DFT results

r2SCAN meta-GGA gives K2BeSi4O10 (space group P21/c) a V/N of 13.7 Å3/atom. r2SCAN meta-GGA gives CsCaLaTe3 (space group Cmcm) a V/N of 44.4 Å3/atom. r2SCAN+rVV10 gives Na2TlAlTe4 (space group I-42m, no. 121) a V/N of 30.0 Å3/atom. Measurements on CuGa2 (P4/mmm) find a volume of 15.59 Å³/atom (diffraction). r2SCAN meta-GGA gives θ-CuGa2 (space group P4/mmm, no. 123) a V/N of 15.2 Å3/atom. r2SCAN+rVV10 gives AgMgF3 (space group R-3, no. 148) a V/N of 13.1 Å3/atom. r2SCAN+U predicts that Li3MnBr5 (space group P1, no. 1) has a V/N of 27.9 Å3/atom. r2SCAN meta-GGA predicts that K4CaZnTe4 (space group I222, no. 23) has a V/N of 39.0 Å3/atom. r2SCAN+rVV10 gives Rb3PtSb (space group Cmcm) a V/N of 39.3 Å3/atom.